[HISS] Ru5Rh3 (Im-3m), on the lattice of Ru5Co3: DOS within ~0.2 eV of E_F = 0.479 states/eV per atom, degree of spin polarisation around E_F = -45.42 %, largest atomic spin magnetic moment = 2.561 μ_B
[r2SCAN+D3(BJ)-ATM] C5H6N2O4 (P-1), at 3 GPa: average volume per atom = 8.1 A^3/atom [measured: C5H6N2O4 (P-1) at ambient pressure: volume 9.88 Å³/atom (293 K, diffraction)]
[PBEsol] V2Co3Pt (C2): net magnetic moment μ = 0.28 μ_B/atom
[r2SCAN] TaWCo3Ni3 (Amm2): ΔH_f = -0.09 eV atom⁻¹
[BLYP] W2GaC (P6_3/mmc): DOS within ~0.2 eV of E_F = 0.581 states/eV per atom
[LAK] Ti3VB4 (Cm): DOS within ~0.2 eV of E_F = 0.433 states/eV per atom
[OFR2] YPd6Sb (P4/mmm), +1.2% uniaxial strain along [001]: theoretical energy band gap = 0.00 eV
[HSE06] Cu2Fe2TeO6 (C2/m): net magnetic moment μ = 0.73 μ_B/atom